DFT results

rVV10 gives C3H6CrN2O6 in P21/m (-0.75% biaxial strain in the (001) plane) an average volume per atom of 10.1 Å³ per atom.
DFT-r2SCAN predicts that ordered Hg0.4Zn0.6Te in #119 (biaxial ε_∥ = -1.5%, (001) plane) has a lattice strain perpendicular to the (001) planes of 1.775 %.
LDA+SOC predicts that La2BiAs in P4/mmm has a DOS near E_F (about ±0.2 eV) of 0.129 states/eV per atom.
WC predicts that Ag3NO4 in #215 has an average volume per atom of 12.7 Å³ per atom.
DFT-PBEsol predicts that Pb4SSe2Te in #123 has a bulk modulus K of 52 GPa.
DFT-r2SCAN predicts that Zr2TlN in P63/mmc has an E_form of -1.14 eV atom⁻¹.
DFT-PBEsol gives CuAg2Sn4 in C2/m a minimum optical phonon frequency ω_min at the Γ point (imaginary modes negative) of 52.21 cm^-1.
r²SCAN+D3(BJ) predicts that C29H23OP in #9 (under an applied pressure of 2 GPa) has an average volume per atom of 8.9 Å³ per atom. In the lab, C29H23OP (Cc) at ambient pressure shows a volume of 10.57 Å³/atom (273 K, diffraction).
TM predicts that scheelite yttrium niobate has a calculated min. direct gap of 4.149 eV. Measurements on YNbO4 (C2/c) find an optical gap of 4.4 eV (luminescence excitation spectrum).
MACE-MPA-0 (machine-learned potential) predicts that Cd4ZnO5 in I4 has a bulk modulus K of 121 GPa.
PBEsol+SOC gives Pd2B in I4/mcm a DOS near E_F (about ±0.4 eV) of 0.395 states/eV per atom.
DFT-PBEsol predicts that Sr2RuCoO6 in #12 has a refractive index at 589 nm of 1.564, a refractive index at 193 nm of 1.471 and an absorption index k at 193 nm of 0.628.
vdW-DF-C09 gives C2BrNO in #2 (in the C2ClNO lattice) an electron band mass of 2.02 mₑ.
optB88-vdW gives NbW5Mo2 in #123 (remark: doubtful: it includes the strain energy of another functional's geometry) an E_form of -0.03 eV atom⁻¹.
DFT (LDA) predicts that La2Rh4IrAs3 in #115 has a DOS near E_F (about ±0.2 eV) of 0.890 states/eV per atom.
vdW-DF-C09 predicts that CaScTl6 in #123 (remark: doubtful: it includes the strain energy of another functional's geometry) has an E_form of -0.21 eV atom⁻¹.
PET-OMAD-S (machine-learned potential) predicts that AlB2N2P in #156 (remark: without LO-TO splitting) has a highest phonon wavenumber at q = 0 (without LO–TO splitting) of 1092 cm^-1.
HSEsol predicts that NbMoAl6 in P4/mmm (-4.5% uniaxial strain along [001]) has a DOS near E_F (about ±0.2 eV) of 0.302 states/eV per atom, a strain-induced change in total energy of 28.80 meV atom⁻¹ and a uniaxial normal stress (compression negative) of -13.19 GPa.
DFT-PBEsol predicts that Mg4Zr3TiO12 in #123 (under an applied pressure of 2 GPa) has a directionally averaged hole effective mass (harmonic mean) of 1.645 mₑ.
DFT-HSE06 predicts that Ca6Sc2O in #225 has a bulk modulus K of 30 GPa.
PET-MAD-S 1.6 (machine-learned potential) gives MgHg4Zn3Se8 in #156 a minimum optical phonon frequency ω_min at the Γ point (imaginary modes negative) of 15.11 cm^-1.
r²SCAN+D3(BJ) predicts that Hf2ZrTiSe8 in #3 has a minimum first-shell coordination distance d_min of Ti of 2.576 Å and a distance from Ti to its farthest first-shell neighbor of 2.590 Å.
r²SCAN-L predicts that Ta2Au3 in I4/mmm has an E_form of 0.00 eV atom⁻¹.
DFT (LDA) predicts that CoNi2In3 in P4/mmm has a DOS near E_F (about ±0.2 eV) of 0.617 states/eV per atom, a spin polarization around the Fermi energy of -7.38 % and a largest atomic spin magnetic moment of 0.536 μB.
PET-OMAD-S (machine-learned potential) predicts that Sc4AuAg2Cd in R-3m has an average volume per atom of 19.6 Å³ per atom.
DFT-r2SCAN gives LaRuSnSi in P21/m a calculated E_g of 0.00 eV.
DFT-r2SCAN predicts that Ni3GeS4 in #38 has a DOS near E_F (about ±0.4 eV) of 0.742 states/eV per atom and an energy relative to the ordered I-42m structure of 27.64 meV atom⁻¹.
r²SCAN-L predicts that AgAuCu4 in #12 has a calculated E_g of 0.00 eV.
TM predicts that SnGeSTe in #6 (+3% axial strain along [010] at fixed cross-section) has an electron band mass of 0.26 mₑ.
DFT-r2SCAN predicts that Zn3Se2Te in #157 has an electron band mass of 0.13 mₑ.
WC predicts that Zr2TaNi4Si4 in #44 has a DOS near E_F (about ±0.4 eV) of 0.489 states/eV per atom.
DFT-r2SCAN predicts that ZrRuCoGa in F-43m has a bulk modulus K of 196 GPa.